* (0001) nickel selenide surface in P6_3/m, 5.6 Å slab: PBEsol+DMFT highest long-lived on-site d-electron moment in the paramagnetic (PM) phase 0.193 μ_B, maximum equal-time d-shell moment 1.085 μ_B, QP mass enhancement 1.425
* (11-20) KScSe2 surface in R3m, 5.9 Å slab: optB88-vdW (remark: doubtful: it includes the strain energy of another functional's geometry) surface formation energy 0.71 J/m²
* popovite (Cu5As2O10), Cu_As^{0}, supercell of 34 atoms: r²SCAN+rVV10 net spin magnetization integrated over the cell 10 μ_B, max. atomic spin moment m_s 0.707 μ_B
* InAsS3, Vac_S^{0} (next to 1 As and 2 In) in a sheet, supercell of 20 atoms: HSE06 hybrid DFT (remark: doubtful) VBM depth below vacuum 5.84 eV
* (11-20) SrMgPd2 surface in R-3m, 9.0 Å slab: DFT (PBEsol) (remark: doubtful) DOS within ~0.2 eV of E_F 0.393 states/eV per atom
* ordered GaTe0.5Se0.5 in C2/m, ultrathin sheet, layer count 2: HSE06+D3(BJ) calculated smallest valence-to-conduction band gap at the same k-point 1.915 eV, m_h* (harmonic average over directions) 2.050 mₑ [measured: GaTe0.5Se0.5 (alloy, monoclinic, C2/m): band gap = 1.8 eV (nanostructure, photoluminescence)]
* Cd3Hg2SeTe4 in R3m, Vac_Cd^{0} (next to 1 Se and 3 Te), supercell of 40 atoms: r2SCAN meta-GGA mean radial displacement of the defect's first coordination shell (positive outward) -0.234 Å, largest displacement magnitude among host-lattice atoms 0.242 Å
* (100) rutile chromium dioxide surface in P4_2/mnm, 8.8 Å slab: DFT (PBEsol) surface formation energy 1.15 J/m²